Simulation summary

Sr2CaF6 [P-3m1], (11-20) facet, 7.9 Å film; PBEsol; conduction band minimum below the vacuum level 0.7 eV
ordered In0.75Al0.25P [P3m1], (11-20) facet, 8.1 Å film; HSE06@PBE; theoretical Eg^dir 2.445 eV [experiment: In0.75Al0.25P (alloy, P63mc): band gap 2.05 eV (nanostructure, 300 K, cathodoluminescence)]
indium [Cmce], (001) facet, 5.1 Å film; PBEsol (remark: doubtful); density of states within about 0.2 eV of the Fermi energy 0.531 states/eV per atom
Ba4TeSe3 [Pm-3m]; MACE-MPA-0+D3(BJ) (machine-learned potential); transverse acoustic velocity vT in polycrystalline form 2.161 km/s; elastic-constant Debye temperature TD 213.2 K
Fe2AlB2 MAB phase, (100) facet, 4.3 Å film; PBEsol; work function Φ 4.8 eV
2H-silicon carbide [P63mc], (10-10) facet, 10.7 Å film, hydrogen-capped; r2SCAN; slab thickness between the outermost non-H nuclei 8.827 Å; shortest distance between non-H atoms 1.869 Å
TaNbN [P3m1]; MACE-MPA-0 (machine-learned potential); lowest zone-center optical phonon frequency (negative if imaginary) 111.5 cm⁻¹
iron(II) sulfide [P4/nmm]; MS2; density of states within about 0.2 eV of the Fermi energy 0.501 states/eV per atom; Fermi-surface average of vF 3.367 10⁵ m/s
ordered PbSe0.25S0.75 [Pm-3m]; PBE; mass per unit volume 7.460 g/cm^3; mean NN distance 3.034 Å; a 6.068 Å; mean separation ⟨d⟩ between selenium and its 6 closest neighbors 3.034 Å; mean separation ⟨d⟩ between sulfur and its 6 closest neighbors 3.034 Å
ScInSiGeO7 [P1]; MACE-MPA-0 (machine-learned potential); K0 139 GPa
Ni3Ga2Sn2 [C2/m]; PET-OMat-S (machine-learned potential) (remark: without LO-TO splitting); highest Γ-point phonon frequency 264 cm⁻¹
Hf3SnC4 [P-43m]; PBE; volume per atom 16 Å³/atom